crystal; symmetry; case; functional; remark; result; observed
TaRh2Al3; P4/mmm; -; optB86b-vdW; -; average DOS within approximately ±0.4 eV of the Fermi level 0.360 states/eV per atom; -
trigonal Cs₂ZrBr₆; P3̄m1; -; r2SCAN+rVV10; -; formation energy from the elements -2.12 eV per atom; Cs2ZrBr6 (Fm-3m): formation enthalpy -1665 kJ/mol (298 K)
tetragonal InP; P4₂/mnm; -; r2SCANh; -; computed band gap 1.68 eV; InP (phase not stated): band gap 1.35 eV (direct, unstrained)
monoclinic TeSe₂; C2/m; -1.5% (100) biaxial strain; PBEsol+D3(BJ); -; volume 28.2 Å³/atom; -
cubic SrCaSc₄O₈; F4̄3m; -; GGA-PBEsol; without LO-TO splitting; highest phonon wavenumber at q = 0 (without LO–TO splitting) 636 cm⁻¹; -
orthorhombic Al₆As₅Sb; C222; pressure: 2 GPa; r2SCAN meta-GGA; -; "cell parameter a 5.713 Å; b lattice parameter 17.11 Å; length of lattice vector c 5.713 Å; mass density 3.914 g/cm^3; average nearest-neighbor distance 2.457 Å; shortest center-to-vertex distance in the As coordination polyhedron 2.442 Å"; -
cubic MoMn₂Al; Fm3̄m; -; HSE06 hybrid DFT; doubtful; "average DOS within approximately ±0.2 eV of the Fermi level 0.370 states/eV per atom; spin polarization around the Fermi energy -38.59 %; maximum site-projected spin moment 3.814 Bohr magnetons"; -
cubic InTe; Fm3̄m; -3% strain along [111], no Poisson relaxation; GGA-PBEsol; -; "average DOS within approximately ±0.2 eV of the Fermi level 0.442 states/eV per atom; avg. Fermi velocity v_F 10.44 10⁵ m/s; energy difference ΔE with respect to the unstrained lattice 5.589 meV per atom; uniaxial tensile stress (negative in compression) -2.073 GPa"; -
CdHgMn2Te4; P3m1; -; PET-OMat-S (machine-learned potential); not the ground state; lowest zone-center optical phonon frequency (negative if imaginary) 22.00 cm⁻¹; -
rhombohedral SbN₉; R3̄; pressure: 4 GPa; r2SCAN+D3(BJ); without LO-TO splitting; highest phonon wavenumber at q = 0 (without LO–TO splitting) 2232 cm⁻¹; -
rhombohedral Sr₂AuZn; R3m; -; HSE06 hybrid DFT; -; lowest zone-center optical phonon frequency (negative if imaginary) 68.62 cm⁻¹; -
LaNi3Cu2; P6/mmm; +2.4% biaxial strain in the (0001) plane; GGA-PBEsol; -; computed band gap 0.00 eV; unstrained LaNi3Cu2 (Haucke compound, P6/mmm): band gap 0 eV (a metal, no gap)
In3AlO6; R3; -; GGA-PBEsol; -; volume 11.5 Å³/atom; -
L12 Pt3Ni; Pm-3m; +2.25% shear strain between [110] and [001]; HSE06 hybrid DFT; -; magnetization M 0.50 μB/atom; -
cubic K₂LiSb; F4̄3m; -; GGA-PBEsol; doubtful: the cell is unstable against strain in DFT; "elastic modulus C11 30.46 GPa; elastic modulus C12 13.28 GPa; elastic modulus C44 -5.46 GPa; Hill shear modulus 4.91 GPa; E_VRH 13.62 GPa; ν (Hill average) 0.386"; -
monoclinic ZrTi₂O₆; Cm; -; MACE-MPA-0 (machine-learned potential); -; formation energy from the elements -3.28 eV per atom; -
orthorhombic SrNi₂Zn₂; Fmmm; -; BEEF-vdW; -; "average DOS within approximately ±0.4 eV of the Fermi level 0.531 states/eV per atom; maximum phonon frequency at Γ (simulation cell) 211.0 cm⁻¹"; -
orthorhombic NbMo₄Si; Amm2; +2% strain along [001], no Poisson relaxation; GGA-PBEsol; -; lowest zone-center optical phonon frequency (negative if imaginary) 93.08 cm⁻¹; -
IrSiTe; P21/c; -; PET-MAD-S 1.6 (machine-learned potential); -; formation energy from the elements -0.56 eV per atom; -
Ba4YLu3O10; C2; -; HSE06 hybrid DFT; -; "average nearest-neighbor distance around Lu (CN = 4) 2.134 Å; average nearest-neighbor distance around Y (CN = 4) 2.240 Å"; -
RbHgAlF6; P312; on the lattice of RbHgGaF6; HSE06 hybrid DFT; without LO-TO splitting; highest phonon wavenumber at q = 0 (without LO–TO splitting) 539 cm⁻¹; -
Mg5ScPd3Zn3; Imm2; -; HSE06 hybrid DFT; -; computed band gap 0.00 eV; -
cubic NbNiSn; F4̄3m; -; r2SCAN+rVV10; -; "average DOS within approximately ±0.2 eV of the Fermi level 1.128 states/eV per atom; avg. Fermi velocity v_F 2.438 10⁵ m/s"; -
triclinic CuV₂O₆; P1̄; -; optB86b-vdW; -; magnetization M 0.11 μB/atom; -
rhombohedral InCuSe₂; R3̄m; -; rev-vdW-DF2; without LO-TO splitting; highest phonon wavenumber at q = 0 (without LO–TO splitting) 296 cm⁻¹; InCuSe2 (I-42d): highest zone-centre phonon 212 cm⁻¹ (unpolarised far-infrared reflectivity)
orthorhombic Mn₂RhB₂; Cmmm; -; PBEsol+SOC; -; computed band gap 0.00 eV; -
hexagonal Ti₃Mo₃Ge₂Si; P6̄2m; -2% axial strain in the [0001] direction; PET-MAD-S 1.6 (machine-learned potential); without LO-TO splitting; highest phonon wavenumber at q = 0 (without LO–TO splitting) 436 cm⁻¹; -
orthorhombic CdHgSeTe; I2₁2₁2₁; -; r2SCAN meta-GGA; -; computed lowest direct band-gap energy E_dir 0.153 eV; -
hexagonal WCu₅; P6̄2m; -; r2SCAN meta-GGA; -; "phonon-limited in-plane resistivity ρ_ab at 300 K 23.78 uOhm cm; phonon-limited electrical resistivity ρ_c at 300 K 31.20 uOhm cm; λ_ep 0.196; electron mean free path λ (300 K) 8.695 nm"; -
cubic Ba₂AlNbO₆; Fm3̄m; -; r2SCAN meta-GGA; -; volume 12.7 Å³/atom; -
hexagonal Be₃N₂; -; -; r2SCAN meta-GGA; without LO-TO splitting; highest phonon wavenumber at q = 0 (without LO–TO splitting) 1116 cm⁻¹; -
monoclinic Cs₅H₃F₂; C2/m; -1.2% (001) biaxial strain; PET-MAD-S 1.6 (machine-learned potential); -; volume 29.3 Å³/atom; -